Calculated properties

LaBi$_3$Ni$_4$O$_{12}$ [P1] | DFT (r2SCAN) (remark: the magnetic order is undecided) | maximum magnetic moment on an individual atom: 1.35 μB | J$_s$: 0.21 T | energy advantage of parallel spin alignment over the best alternative arrangement: 0.0 meV per magnetic atom
Ti3Zn2Ga [P4/mmm] | r2SCAN+rVV10 (remark: the magnetic order is undecided) | maximum magnetic moment on an individual atom: 0.72 μB | J$_s$: 0.00 T | magnitude of the spin polarisation of the Fermi-level density of states: 0.00 % | energy advantage of parallel spin alignment over the best alternative arrangement: -4 meV per magnetic atom
K$_2$V$_3$O$_8$ [P4bm] | r2SCAN+U (remark: the magnetic order is undecided) | maximum magnetic moment on an individual atom: 0.66 μB | J$_s$: 0.06 T | energy advantage of parallel spin alignment over the best alternative arrangement: 0.0 meV per magnetic atom; vs measured: ordered moment 0.72 μB (single crystal, for V, 1.6 K, single-crystal neutron diffraction)
ScFe$_3$B$_2$ [P6/mmm] | DFT (r2SCAN) (remark: the magnetic order is undecided) | maximum magnetic moment on an individual atom: 1.89 μB | J$_s$: 0.85 T | magnitude of the spin polarisation of the Fermi-level density of states: 52 % | energy advantage of parallel spin alignment over the best alternative arrangement: 0.0 meV per magnetic atom
Rb$_2$VF$_6$ [I4/mmm] | DFT (r2SCAN) (remark: the magnetic order is undecided) | maximum magnetic moment on an individual atom: 0.76 μB | J$_s$: 0.08 T | energy advantage of parallel spin alignment over the best alternative arrangement: 0.0 meV per magnetic atom
TiCoNi$_2$ [Amm2] | DFT (r2SCAN) | maximum magnetic moment on an individual atom: 1.23 μB | J$_s$: 0.23 T | magnitude of the spin polarisation of the Fermi-level density of states: 74 % | energy advantage of parallel spin alignment over the best alternative arrangement: 24 meV per magnetic atom
orthorhombic YFeO3 [Pnma] | r2SCAN+U | maximum magnetic moment on an individual atom: 3.94 μB | J$_s$: 0.00 T | energy advantage of parallel spin alignment over the best alternative arrangement: -206 meV per magnetic atom; vs measured: saturation magnetisation 0.0105 T (orthoferrite, single crystal)
La$_5$Ag$_3$ [I4/mcm] | DFT (r2SCAN) | maximum magnetic moment on an individual atom: 0.27 μB | J$_s$: 0.12 T | magnitude of the spin polarisation of the Fermi-level density of states: 3 % | energy advantage of parallel spin alignment over the best alternative arrangement: 10 meV per magnetic atom
cubic Laves phase YFe$_2$ | DFT (r2SCAN) | maximum magnetic moment on an individual atom: 2.58 μB | J$_s$: 0.86 T | magnitude of the spin polarisation of the Fermi-level density of states: 75 % | energy advantage of parallel spin alignment over the best alternative arrangement: 81 meV per magnetic atom; vs measured: ordered moment 1.77 μB (cubic, for Fe, from net magnetization and neutron Y moment), saturation moment per atom 0.9667 μB (4.2 K, saturation magnetization)
Ti$_2$Cr$_3$Pt$_3$ [Pmmm] | DFT (r2SCAN) | maximum magnetic moment on an individual atom: 3.16 μB | J$_s$: 0.23 T | magnitude of the spin polarisation of the Fermi-level density of states: 24 % | energy advantage of parallel spin alignment over the best alternative arrangement: -223 meV per magnetic atom
NiVO4 [C2/c] | DFT (r2SCAN) | maximum magnetic moment on an individual atom: 0.89 μB | J$_s$: 0.00 T | energy advantage of parallel spin alignment over the best alternative arrangement: -2 meV per magnetic atom
Rb$_2$TcCl$_6$ [Fm-3m] | r2SCAN+rVV10 | maximum magnetic moment on an individual atom: 2.06 μB | J$_s$: 0.00 T | energy advantage of parallel spin alignment over the best alternative arrangement: -10 meV per magnetic atom
UO2 [Fm-3m] | DFT (r2SCAN) | maximum magnetic moment on an individual atom: 1.66 μB | J$_s$: 0.00 T | energy advantage of parallel spin alignment over the best alternative arrangement: -8 meV per magnetic atom; vs measured: ordered moment 1.74 μB (fluorite, for U, 5 K)
Mn$_3$Pd$_5$ [Cmmm] | DFT (r2SCAN) | maximum magnetic moment on an individual atom: 4.16 μB | J$_s$: 0.42 T | magnitude of the spin polarisation of the Fermi-level density of states: 4 % | energy advantage of parallel spin alignment over the best alternative arrangement: -82 meV per magnetic atom; vs measured: ordered moment 3.4 μB (orthorhombic, powder, for Mn, other of two inequivalent Mn sites, neutron diffraction)
Zn$_2$V$_4$O$_9$ [P-1] | r2SCAN+U | maximum magnetic moment on an individual atom: 1.42 μB | J$_s$: 0.46 T | energy advantage of parallel spin alignment over the best alternative arrangement: 5 meV per magnetic atom
Ba$_3$V$_2$O$_7$ [I4/mmm] | DFT (r2SCAN) (remark: the magnetic order is undecided) | maximum magnetic moment on an individual atom: 0.83 μB | J$_s$: 0.14 T | energy advantage of parallel spin alignment over the best alternative arrangement: 0.0 meV per magnetic atom
Ta$_2$FeB$_2$ [P4/mbm] | DFT (r2SCAN) | maximum magnetic moment on an individual atom: 2.19 μB | J$_s$: 0.00 T | magnitude of the spin polarisation of the Fermi-level density of states: 0.00 % | energy advantage of parallel spin alignment over the best alternative arrangement: -50 meV per magnetic atom
Mn2FeSi [F-43m] | DFT (r2SCAN) | maximum magnetic moment on an individual atom: 2.96 μB | J$_s$: 0.52 T | magnitude of the spin polarisation of the Fermi-level density of states: 100 %
fergusonite GdNbO$_4$ | DFT (r2SCAN) | maximum magnetic moment on an individual atom: 6.88 μB | J$_s$: 0.00 T | energy advantage of parallel spin alignment over the best alternative arrangement: -1 meV per magnetic atom
CaCu$_3$Ge$_4$O$_{12}$ [Im-3] | r2SCAN+U | maximum magnetic moment on an individual atom: 0.71 μB | J$_s$: 0.19 T | energy advantage of parallel spin alignment over the best alternative arrangement: 0.9 meV per magnetic atom; vs measured: ordered moment 1.1 μB (polycrystal, for Cu, 5 K, SQUID saturation magnetization per Cu)
FeCrO$_3$ [R3c] | DFT (r2SCAN) | maximum magnetic moment on an individual atom: 3.73 μB | J$_s$: 0.00 T | energy advantage of parallel spin alignment over the best alternative arrangement: -214 meV per magnetic atom
CaLaCoNbO$_6$ [Pc] | hybrid DFT (HSE06) | maximum magnetic moment on an individual atom: 2.63 μB | J$_s$: 0.00 T | energy advantage of parallel spin alignment over the best alternative arrangement: -5 meV per magnetic atom
NaV$_2$O$_4$ [C2/c] | r2SCAN+U (remark: the magnetic order is undecided) | maximum magnetic moment on an individual atom: 1.17 μB | J$_s$: 0.42 T | energy advantage of parallel spin alignment over the best alternative arrangement: 0.0 meV per magnetic atom
ZrFeAl [Amm2] | DFT (r2SCAN) (remark: the magnetic order is undecided) | maximum magnetic moment on an individual atom: 2.52 μB | J$_s$: 0.12 T | magnitude of the spin polarisation of the Fermi-level density of states: 21 % | energy advantage of parallel spin alignment over the best alternative arrangement: -13 meV per magnetic atom